Calculations on LuTaC2 (R-3m) with r²SCAN yield a volume of 12.4 Å³ per atom.

Calculations on calcite-type ScBO3 (R-3c) with PBE yield a volume of 10.3 Å³ per atom. In the lab, ScBO3 (R-3c) shows a volume of 9.93 Å³/atom (diffraction).

Calculations on VTa3Te2 (Pmma) (no spin) with r2SCAN+rVV10 yield a volume of 20.9 Å³ per atom.

With r2SCAN+rVV10, we obtain for MgSe (P63/mmc) a volume of 24.3 Å³ per atom.

With r²SCAN, we obtain for FeMnSe2 (R3m) a volume of 23.7 Å³ per atom.

Calculations on IrRh2Mn2 (I4/mmm) with PBE yield a volume of 13.4 Å³ per atom.

Calculations on La5HgN2 (Cmmm) with r²SCAN yield a volume of 26.1 Å³ per atom.

With r2SCAN+rVV10, we obtain for Tl10Na2O5I2 (C2/m) a volume of 25.8 Å³ per atom.

With PBE, we obtain for Co2MnB (Pnma) a volume of 9.7 Å³ per atom.

With r2SCAN+D4, we obtain for SbAs2S3I3 (P21) a volume of 31.6 Å³ per atom.

Calculations on Co3Mn2Ge (P-3m1) with r²SCAN yield a volume of 11.5 Å³ per atom.

With PBE, we obtain for spinel Cr2CaO4 a volume of 11.9 Å³ per atom. Experiment gives Cr2CaO4 (Pmmn) a volume of 11.79 Å³/atom (diffraction).

Calculations on BaSiN2 (Cmce) with r²SCAN yield a volume of 15.2 Å³ per atom. As measured, it has a volume of 15.09 Å³/atom (150 K, diffraction).

With r2SCAN+rVV10, we obtain for GaAgTl2F6 (R-3) a volume of 15.5 Å³ per atom.

With r²SCAN, we obtain for V6NbGe6 (P6/mmm) a volume of 14.8 Å³ per atom.

With r2SCAN+rVV10, we obtain for SnHgSe2 (R-3m) a volume of 27.7 Å³ per atom.

With r²SCAN, we obtain for LiNiCr3S6 (R3) a volume of 16.1 Å³ per atom.

Calculations on Na2PtSe2 (Immm) with r2SCAN+rVV10 yield a volume of 22.0 Å³ per atom.

Calculations on Ta4ScC3F (P-3m1) with r²SCAN yield a volume of 13.0 Å³ per atom.

Calculations on Li10Be2O7 (P-1) with PBE yield a volume of 8.5 Å³ per atom.

Calculations on BiAuRb2 (Cmcm) with r²SCAN yield a volume of 39.8 Å³ per atom.

Calculations on Mg2VO3 (Imm2) with r²SCAN yield a volume of 9.5 Å³ per atom.

With r2SCAN+rVV10, we obtain for BiPbTe2Br (R-3m) a volume of 35.3 Å³ per atom.

Calculations on Co5Ta4As5 (I-4) with r²SCAN yield a volume of 15.8 Å³ per atom.